Crystal; Space group; experiment; Functional; Remark; Result
GdPtP; P-6m2; -; the free ion's multiplets; -; theoretical free-ion effective moment per f ion at room temperature 7.9 μB
CoRhPt2Sn4; P2/m; -; r²SCAN; -; bulk elastic modulus 143 GPa
Li5Ni2H13; Cm; -; r²SCAN; -; ΔE_f -0.3 eV atom⁻¹
Hf2Zr; Immm; -; r²SCAN; -; average volume per atom 22 Å3/atom
AgMnF3; Pnma; -; r²SCAN; -; "volumetric mass density 5.47 g/cc; decomposition energy (negative if stable) 67 meV per atom; atomisation energy per atom 3.95 eV atom⁻¹"
La2MnMoO6; P21/c; -; r²SCAN+U; the magnetic order is undecided; net magnetization 0.3 Bohr magnetons per atom
Lu3YO6; P21/m; -; HSE; -; computed smallest direct band-gap energy E_g,dir 4.27 eV
ReIr; P4/mmm; -; r²SCAN; -; "volumetric mass density 21.89 g/cc; atomisation energy per atom 7.49 eV atom⁻¹; density of states at the Fermi level 0.904 per eV per atom"
Cs2VF6; I4/mmm; -; r²SCAN; -; "volumetric mass density 3.94 g/cc; decomposition energy (negative if stable) -40 meV per atom; atomisation energy per atom 4.50 eV atom⁻¹"
Ti2Ga; I4/mcm; Ti2Ga (P63/mmc): volume 16.15 Å³/atom (diffraction); GGA-PBE; -; average volume per atom 17 Å3/atom
CdS2O6; R-3; -; r²SCAN; -; ΔE_f -1.4 eV atom⁻¹
cubic ReO3; -; shear modulus 110.4 GPa (cubic, 300 K, Hill average from single-crystal elastic constants, ultrasonic pulse); GGA-PBE; -; "G 127 GPa; Young's modulus 325 GPa"
KBr2Cl; P213; -; r²SCAN; -; average volume per atom 33 Å3/atom
ZnFe2ReO6; R3; -; r²SCAN; -; average volume per atom 10 Å3/atom
BPO4; C2221; -; HSE; -; ΔE_f -2.4 eV atom⁻¹
Bi2SnSe4; R-3m; -; rev-vdW-DF2; -; "volumetric mass density 7.09 g/cc; decomposition energy (negative if stable) -1 meV per atom"